In₃LaAs₂ [P-3m1, No. 164]
functional: PET-MAD-S 1.6 (machine-learned potential)
wavenumber of the lowest-lying optical phonon at the Brillouin zone centre (negative if imaginary): 37.06 1/cm

Cu₂UF₆ [P321, No. 150]
functional: SevenNet-0 (machine-learned potential)
wavenumber of the lowest-lying optical phonon at the Brillouin zone centre (negative if imaginary): 33.42 1/cm

VNb₂S₃Se₃ [P3m1, No. 156]
functional: r2SCAN+D3(BJ)
density of states within about 0.2 eV of the Fermi energy: 0.591 states/eV per atom
spin polarization around the Fermi energy: 30.75 %
maximum local spin moment: 1.333 μB

Mg₄Pd₃Zn [R-3m, No. 166]
functional: hybrid DFT (HSE06)
mean atomic volume: 16 A^3/atom

PtZn₂Sn [P6₃/mmc, No. 194]
functional: PET-OMat-S (machine-learned potential)
mean atomic volume: 18 A^3/atom

YTaN₂O [P4mm, No. 99], P = 10 GPa
functional: HSE12s+SOC
calculated Eg^dir: 2.179 eV
hole eff. mass (directional harmonic avg.): 0.420 m0
Hill-averaged shear modulus GH: 74.86 GPa
Hill Young's modulus EH: 200.7 GPa
elastic tensor component C11: 375.0 GPa
elastic tensor component C12: 163.5 GPa
experiment: YTaN2O (alloy, Pnma) at ambient pressure: band gap = 2.1 eV (diffuse reflectance)

GeI₃ [R-3, No. 148]
functional: HSE06+D3
calculated Eg^dir: 3.006 eV

Sc2GeO4 [Fd-3m]
functional: DFT (PBEsol)
calculated bandgap energy: 1.9 eV

Al₂Se₃ [I4₁md, No. 109]
functional: DFT (PBEsol)
average electron effective mass: 0.31 m0

SrSnZr2O6 [R3]
functional: DFT (PBEsol)
remark: doubtful: two programs disagree under PBEsol
average electron effective mass: 1.87 m0

Pt₃Ni₃VSi₂ [I-4m2, No. 119], P = 6 GPa
functional: DFT (PBEsol)
reflectance R at λ = 589 nm: 65.81 %
refractive index at a wavelength of 589 nm: 2.952
imaginary refractive index (589 nm): 4.349
refractive index at a wavelength of 193 nm: 1.360
imaginary refractive index (193 nm): 2.044

Sc₈Te₃Se [Amm2, No. 38]
functional: mBEEF
density of states within about 0.4 eV of the Fermi energy: 0.800 states/eV per atom

As₂STe₂ [R-3m, No. 166]
functional: TM
remark: doubtful: it includes the strain energy of another functional's geometry
formation energy per atom: -0.1 eV atom⁻¹

SrAsH [R3m], +1.5% biaxial strain in the (0001) plane, other dimensions held
functional: hybrid DFT (HSE06)
strong-absorption onset (α = 10 μm⁻¹): 2.605 eV
reflectance R at λ = 589 nm: 22.14 %
refractive index at a wavelength of 589 nm: 2.778
imaginary refractive index (589 nm): 0.001
refractive index at a wavelength of 193 nm: 2.243
imaginary refractive index (193 nm): 1.588

LiZnCl₃ [Cmc2₁, No. 36]
functional: vdW-DF3-opt1
calculated Eg^dir: 4.176 eV

Sc₃Rh₂Pt [P4/mmm, No. 123]
functional: DFT (r2SCAN)
unit-cell parameter a: 3.228 Å
mean nearest-neighbour distance: 2.798 Å

Y₃GaO₆ [Cmc2₁, No. 36], +2% biaxial strain in (001), no Poisson relaxation
functional: hybrid DFT (HSE06)
average electron effective mass: 0.44 m0

dry ice (CO₂), P = 1 GPa
functional: r2SCAN+D3(BJ)
mean atomic volume: 13 A^3/atom
experiment: CO2 (Pa-3) at ambient pressure: volume = 14.82 Å³/atom (150 K, diffraction)

Y₂Pb [P4/nmm, No. 129]
functional: DFT (r2SCAN)
mean atomic volume: 30 A^3/atom

TaMnPd6 [P4/mmm]
functional: MACE-MPA-0 (machine-learned potential)
elastic tensor component C44: 105.0 GPa
ν (Hill average): 0.300
longitudinal wave speed cL in a polycrystal: 5.106 km/s
aggregate shear-wave velocity VS: 2.727 km/s
Debye temperature from elastic constants: 363.9 K

RaCrS₂ [P4/nmm, No. 129], ↑↓↑↓ spin stacking of (100) planes
functional: DFT (LDA)
net magnetic moment μ: 0.0 Bohr magnetons per atom

Fe₂Co₂Ga [R-3m, No. 166]
functional: DFT (r2SCAN)
wavenumber of the lowest-lying optical phonon at the Brillouin zone centre (negative if imaginary): 199.0 1/cm

Ti₂FeIr₂CuGa₂ [P-4m2, No. 115], -1.5% biaxial strain parallel to (001)
functional: DFT (r2SCAN)
calculated bandgap energy: 0.0 eV

Sr3CoC3P2N [Pm]
functional: LAK
calculated bandgap energy: 0.6 eV

Hf3Ni2Si3Ge [Cm]
functional: r2SCAN-L
density of states within about 0.2 eV of the Fermi energy: 0.340 states/eV per atom

LaPt12B6 [R-3m]
functional: hybrid DFT (HSE06)
mean atomic volume: 14 A^3/atom

BaYCu₂Pb₂ [P-3m1, No. 164]
functional: PET-OMat-S (machine-learned potential)
elastic tensor component C44: 21.88 GPa
ν (Hill average): 0.252
longitudinal wave speed cL in a polycrystal: 3.220 km/s
aggregate shear-wave velocity VS: 1.854 km/s
Debye temperature from elastic constants: 204.7 K

CoS [I4/m, No. 87]
functional: DFT (r2SCAN)
density of states within about 0.2 eV of the Fermi energy: 0.684 states/eV per atom

Zr2TaNbGe2 [Immm]
functional: PET-OMAD-S (machine-learned potential)
formation energy per atom: -0.7 eV atom⁻¹

AlB₄Sb₃As₂ [R3m, No. 160], uniaxial strain ∥ [11-20]: +2.25%
functional: DFT (PBEsol)
unit-cell parameter a: 3.604 Å
c: 47.31 Å
crystal density: 5.410 g/cc
mean nearest-neighbour distance: 2.207 Å
minimum first-shell distance around As: 2.063 Å
d_max from As to its first coordination shell: 2.200 Å

RuFeNi₄ [Pmmm, No. 47]
functional: DFT (r2SCAN)
net magnetic moment μ: 0.9 Bohr magnetons per atom

MgTe [F-43m], -4.5% uniaxial strain along [111], other dimensions held
functional: TASK
median of the energy distribution of optical transitions: 7.242 eV